Computed values

- Ga7AlSb4As4 (P-42m), (102) surface: r2SCAN+rVV10 E_surf 0.74 J m-2
- Zn3Sn2Te5 (Cm): r2SCAN+rVV10 crystallographic density Dx 5.87 g/cm3, cohesive energy Ec 2.77 eV/atom
- Mo4O11F (Pc): r2SCAN+U largest atomic magnetic moment 0.36 μ_B, saturation magnetization 0.00 T, energy of the lowest non-ferromagnetic order relative to the ferromagnetic state -16 meV per magnetic atom
- NaCuMgTiO4 (P21/m): r2SCAN+U, of the electrons alone, at long wavelengths birefringence δ 0.290, refractive index n 2.137
- bcc SF6 (Im-3m), (2 1 1) surface: r2SCAN+rVV10 ionization energy 10.59 eV
- MgZnSc6Ti8N16 (P222): DFT-r2SCAN magnetic moment per atom 0.00 μB/atom
- Y4GaS3 (Pm-3m): DFT-r2SCAN crystallographic density Dx 4.86 g/cm3, energy above the convex hull of competing phases 8 meV per atom, DOS(EF) 0.26 per eV per atom
- WFe2B2 (P42/mnm): DFT-r2SCAN E_f -0.20 eV/atom
- alpha-PbO: r2SCAN+rVV10, averaged at 300 K average effective mass of holes 1.99 m0
- BeO (F-43m), temperature: 300, grain: 2: Boltzmann equation in r2SCAN r2SCAN BTE lattice thermal conductivity at 300 K, averaged over x, y and z 459.05 W/m·K, minimum principal component of κph(300 K) from the BTE at the r²SCAN level 459.05 W/m·K, ratio of largest to smallest principal lattice thermal conductivity at 300 K from the phonon Boltzmann equation at the r²SCAN level 1.00, mean relative phonon linewidth at 300 K (BTE, r2SCAN) 0.16 %, coherence fraction κC/(κP + κC) at 300 K from r2SCAN BTE calculations 0.24 %, r2SCAN-BTE mean phonon thermal conductivity κph at 300 K with 2 nm grains 8.41 W/m·K [experiment: BeO (P63mc): thermal conductivity 270 W/(m K) (substrate ceramic)]
- MnGaAl2Sb3Se (R3m): DFT-HSE06 E_f -0.45 eV/atom
- TiAu3 (Pmmn): DFT-PBEsol E_f -0.38 eV/atom
- Cs2BrCl5 (P21/m), (011) surface: r2SCAN+rVV10 E_surf 0.19 J m-2
- CaMg5Ta2O2N6 (Pc): DFT-PBEsol maximum longitudinal piezoelectric stress coefficient 5.77 C m⁻², maximum longitudinal piezoelectric strain coefficient 60.7 pC/N, maximum longitudinal piezoelectric voltage coefficient 117.4 mV m/N, maximum shear piezoelectric coefficient 115.7 pC/N, piezoelectric d coefficient for hydrostatic loading 12.6 pC/N, maximum thickness-extensional electromechanical coupling k_t² 34.2 %
- IrBO3 (P63/m): Boltzmann equation in r2SCAN coherence fraction κC/(κP + κC) at 300 K from r2SCAN BTE calculations 0.46 %, ratio of largest to smallest principal lattice thermal conductivity at 300 K from the phonon Boltzmann equation at the r²SCAN level 3.92, minimum over directions of the r2SCAN lattice thermal conductivity (LTC) at 300 K 18.2 W/m·K, mean relative phonon linewidth at 300 K (BTE, r2SCAN) 0.71 %, r2SCAN BTE lattice thermal conductivity at 300 K, averaged over x, y and z 35.98 W/m·K
- GdInWO6 (Pna21): DFT-r2SCAN (remark: the magnetic order is undecided) largest atomic magnetic moment 6.87 μ_B, saturation magnetization 0.00 T, energy of the lowest non-ferromagnetic order relative to the ferromagnetic state 0.0 meV per magnetic atom
- Sc3MgB8 (P6/mmm): DFT-r2SCAN shear modulus G 168 GPa, Young's modulus E 386 GPa
- SiS (Pnma), (011) surface: r2SCAN+D4 E_surf 0.22 J m-2
- Bi2PTe3Br3 (P31m): rev-vdW-DF2 crystallographic density Dx 6.02 g/cm3, energy above the convex hull of competing phases 40 meV per atom
- B2 CoAl (Pm-3m), gap: HSE06, wavelength: 248, period: 100, width: 30, height: 120: r2SCAN, with independent particles n_film(248 nm) 3.18, optical constant k of the film at 248 nm 1.44
- GaVO2(OH)2 (C2/m): DFT-HSE06 theoretical energy gap 3.18 eV
- Lu3ZrN4 (Pm-3m): DFT-r2SCAN rms Fermi velocity 9.39 10⁵ m/s, a-axis plasma energy ħω_p 4.83 eV, ωp (E ∥ b) 4.83 eV, c-axis plasma energy ħω_p 4.83 eV
- LiPd2Al4 (R3m): DFT-r2SCAN V/N 15.4 Å^3/atom
- 2H-MoTe2: evGW0 from r2SCAN minimum direct band gap (evGW0) 1.32 eV [experiment: smallest direct gap 1.06 eV (spectroscopic ellipsometry)]